AuCdSn2 [P-3m1]
functional: PET-MAD-S 1.6 (machine-learned potential)
elastic tensor component C44: 10.07 GPa
νH: 0.383
polycrystalline longitudinal sound velocity: 2.884 km s⁻¹
polycrystalline shear wave velocity: 1.257 km s⁻¹
ΘD (elastic): 144.3 K

Be3ZnS2Te2 [R3m]
functional: PET-OMat-S+D3(BJ) (machine-learned potential)
elastic tensor component C44: 37.95 GPa
νH: 0.253
polycrystalline longitudinal sound velocity: 5.361 km s⁻¹
polycrystalline shear wave velocity: 3.084 km s⁻¹
ΘD (elastic): 381.1 K

MgCdSnGeO6 [R3]
functional: MACE-MPA-0 (machine-learned potential)
elastic tensor component C44: 79.10 GPa
highest Γ-point phonon frequency of the simulation cell: 674.8 1/cm
mixing enthalpy with respect to R3 Mg2SnGeO6 and R3 Cd2SnGeO6: 11.11 meV/atom
νH: 0.289
polycrystalline longitudinal sound velocity: 6.702 km s⁻¹
polycrystalline shear wave velocity: 3.653 km s⁻¹

Li2AuNiO4 [I-4m2]
functional: MACE-MPA-0 (machine-learned potential)
elastic tensor component C44: 69.01 GPa
νH: 0.272
polycrystalline longitudinal sound velocity: 5.276 km s⁻¹
polycrystalline shear wave velocity: 2.954 km s⁻¹
ΘD (elastic): 456.5 K

silver gallium telluride [I-42d]
functional: PBEsol
elastic tensor component C44: 24.63 GPa
νH: 0.335
polycrystalline longitudinal sound velocity: 3.492 km s⁻¹
polycrystalline shear wave velocity: 1.741 km s⁻¹
ΘD (elastic): 187.5 K
experiment: longitudinal speed of sound = 2.99 km/s, Debye temperature = 212 K (chalcopyrite)

Zr6GaTe2 [P-62m]
functional: PET-OMat-S (machine-learned potential)
elastic tensor component C44: 53.53 GPa
highest Γ-point phonon frequency of the simulation cell: 266.6 1/cm
νH: 0.311
polycrystalline longitudinal sound velocity: 4.816 km s⁻¹
polycrystalline shear wave velocity: 2.523 km s⁻¹
ΘD (elastic): 300.0 K

PtCuAl3 [P3m1]
functional: PET-OMAD-S (machine-learned potential)
elastic tensor component C44: 58.77 GPa
νH: 0.279
polycrystalline longitudinal sound velocity: 5.251 km s⁻¹
polycrystalline shear wave velocity: 2.908 km s⁻¹
ΘD (elastic): 388.4 K

ferroelectric lithium tantalate
functional: PET-MAD-S 1.6 (machine-learned potential)
elastic tensor component C44: 91.50 GPa
νH: 0.216
polycrystalline longitudinal sound velocity: 5.729 km s⁻¹
polycrystalline shear wave velocity: 3.449 km s⁻¹
ΘD (elastic): 519.1 K
experiment: C44 = 95.14 GPa (296 K, ultrasonic velocities), Poisson's ratio = 0.207 (trigonal, 298 K, Hill average of measured adiabatic single-crystal elastic constants), longitudinal speed of sound = 6.2 km/s (single crystal), transverse speed of sound = 3.514 km/s (trigonal, 298 K, Hill average of measured adiabatic single-crystal elastic constants), Debye temperature = 527.6 K (trigonal, 298 K, from elastic constants, Hill average of measured adiabatic single-crystal elastic constants)

Ga4TeSe3 [P3m1]
functional: MACE-MPA-0+D3(BJ) (machine-learned potential)
elastic tensor component C44: 12.94 GPa

Co4AgPd3 [R-3m]
functional: EAM (force field)
elastic tensor component C44: 53.98 GPa
highest Γ-point phonon frequency of the simulation cell: 263.8 1/cm
mixing enthalpy with respect to R-3m CoAg and R-3m CoPd: 16.46 meV/atom
νH: 0.354
polycrystalline longitudinal sound velocity: 5.109 km s⁻¹
polycrystalline shear wave velocity: 2.429 km s⁻¹

CdHgSTe [R3m]
functional: PBEsol
remark: doubtful
elastic tensor component C44: 12.02 GPa
νH: 0.373
polycrystalline longitudinal sound velocity: 3.142 km s⁻¹
polycrystalline shear wave velocity: 1.412 km s⁻¹
ΘD (elastic): 153.1 K

In2GaSb3 [P3m1]
functional: PBEsol
elastic tensor component C44: 20.86 GPa

InScGaAlO6 [R3]
functional: LDA
elastic tensor component C44: 93.81 GPa
highest Γ-point phonon frequency of the simulation cell: 688.2 1/cm
mixing enthalpy with respect to R3 InGa2AlO6 and R3 InSc2AlO6: 2.380 meV/atom
νH: 0.306
polycrystalline longitudinal sound velocity: 7.731 km s⁻¹
polycrystalline shear wave velocity: 4.085 km s⁻¹

Mg3AlSi8 [R-3m]
functional: PET-OMat-S (machine-learned potential)
elastic tensor component C44: 29.24 GPa
highest Γ-point phonon frequency of the simulation cell: 435.5 1/cm
νH: 0.254
polycrystalline longitudinal sound velocity: 6.871 km s⁻¹
polycrystalline shear wave velocity: 3.948 km s⁻¹
ΘD (elastic): 488.1 K

FeCo2Ni3 [P4mm]
functional: MACE-MPA-0 (machine-learned potential)
elastic tensor component C44: 128.5 GPa
νH: 0.297
polycrystalline longitudinal sound velocity: 6.041 km s⁻¹
polycrystalline shear wave velocity: 3.247 km s⁻¹
ΘD (elastic): 483.5 K

CdHgZn3S5 [R3m]
functional: Stillinger-Weber (force field)
elastic tensor component C44: 25.36 GPa